Task: estimate the r2SCAN meta-GGA result for trigonal Mn4FeBe7 [P-3m1, No. 164].
Answer: bulk modulus 115 GPa

Task: estimate the r2SCAN meta-GGA result for Ca2Si3 [P3m1].
Answer: net magnetic moment 0.00 μB per atom

Task: estimate the r2SCAN meta-GGA result for hexagonal LaNi4B [P6/mmm, No. 191] (element: H).
Answer: computed band gap once filled with H 0.00 eV

Q: What does r2SCAN meta-GGA give for NdNiO3 [Pnma]?
A: The volume is 11.0 Å³ per atom.
In experiments on it, the volume is 11.04 Å³/atom (diffraction).

Task: estimate the r2SCAN+U result for monoclinic Pt2CrO6 [Pm, No. 6].
Answer: volume 10.4 Å³ per atom

Task: estimate the HSE06 hybrid DFT result for CuScSe2 [P3m1].
Answer: computed band gap 1.56 eV

Q: What does HSE06 hybrid DFT give for tetragonal AgP3 [I-42d, No. 122]?
A: The computed band gap is 1.19 eV.

Q: What does HSEsol give for NaAgCl4 [I4/mcm]?
A: The computed band gap is 1.62 eV.

Task: estimate the GGA-PBE result for hexagonal Sc3Ni3AsP2 [P-62m, No. 189].
Answer: volume 14.6 Å³ per atom

Task: estimate the r2SCAN meta-GGA result for orthorhombic ZrNi2Cu [Pmmn, No. 59].
Answer: density 8.49 g/cm³, cohesive energy 5.04 eV/atom and states at Fermi level 0.48 per eV per atom

Q: What does r2SCAN meta-GGA give for triclinic K3FeTe2O9 [P-1, No. 2]?
A: The formation energy is -1.51 eV per atom.

Q: What does GGA-PBE give for cubic spinel zinc gallium oxide?
A: The formation energy is -1.75 eV per atom.